Calculated properties

## WMo (Ama2)
DFT (PBEsol) results
energy of formation: 0.10 eV/atom

## rhombohedral NbSSe (R3m, No. 160), nanosheet, 2-layer-thick film
optB88-vdW results
density of states within about 0.2 eV of the Fermi level: 0.916 states/eV per atom

## monoclinic Hf2ZrTiN4 (C2/m, No. 12), (010)-oriented surface, 7.9 Å slab
DFT (r2SCAN) results
mean distance to the nearest neighbour: 2.106 Å
distance between the film's outermost nuclei: 6.583 Å
shortest distance between two atoms: 1.986 Å

## hexagonal SbVSe4 (P-6m2, No. 187), W_V center, at a (0001) biaxial strain of +2% (ordered structure's axes), site fraction 1/4
DFT (PBE) results
remark: doubtful
net spin moment of the cell: 2.537 μB

## orthorhombic CoNi2Si6 (Immm, No. 71), (100)-oriented surface, 3.8 Å slab
DFT (r2SCAN) results
work function: 4.67 eV

## monoclinic ordered Mg0.5Zn0.5O (Cm, No. 8), V_Mg (q = 0) center (site 3 of 4), 32-atom supercell, elemental reference states
DFT (r2SCAN) results
remark: doubtful: it includes the strain energy of another functional's geometry
defect formation energy: 8.61 eV

## CaF2-type CoSi2, (110)-oriented surface, 9.4 Å slab
DFT (PBE) results
remark: doubtful: it includes the strain energy of another functional's geometry
surface energy: 1.70 J/m2

## rhombohedral CoPtSi4 (R-3m, No. 166), Pt_i (q = 0) center, 24-atom supercell, elemental reference states
revPBE results
remark: doubtful: it includes the strain energy of another functional's geometry
defect formation energy: 2.91 eV

## CrB-type CaSi (Cmcm), (001) surface, 3.9 Å film
DFT (PBE) results
work function: 2.84 eV

## tetragonal Hf3TaC4 (P4/mmm, No. 123)
DFT (PBEsol) results
density of states within about 0.4 eV of the Fermi level: 0.206 states/eV per atom

## monoclinic ordered Ge0.4Si0.6 (C2/m, No. 12), (110)-oriented surface, slab thickness 7.7 Å, H-passivated
hybrid DFT (HSE06) results
electron affinity: 3.09 eV

## TiNbO4 (Imm2), (100) surface, 7.8 Å film
DFT (r2SCAN) results
work function: 3.29 eV

## GeSb2Se4, nanosheet
vdW-DF-C09 results
remark: doubtful
ionization energy: 4.93 eV

## Ga4PAsSb2 (P1), neutral As vacancy, 32-atom cell, from the pure elements
WC results
remark: doubtful: it includes the strain energy of another functional's geometry
defect formation energy: 2.07 eV

## hcp Ag (P6_3/mmc, No. 194), (0001)-oriented surface, 4.7 Å slab
DFT-LDA results
surface energy: 1.13 J/m2
experiment: Ag (Fm-3m): mean surface energy 1.14 J/m² (crystal-vapor)

## CoPd (C2/m)
DFT (r2SCAN) results
density of states within about 0.2 eV of the Fermi level: 0.853 states/eV per atom
mean Fermi velocity: 3.469 10⁵ m/s
spin polarisation near the Fermi level: -72.13 %
largest spin moment on one atom: 2.108 μB
experiment: Co0.5Pd0.5 (alloy, Fm-3m): ordered moment 1.97 μB (for Co, magnetic diffuse neutron scattering)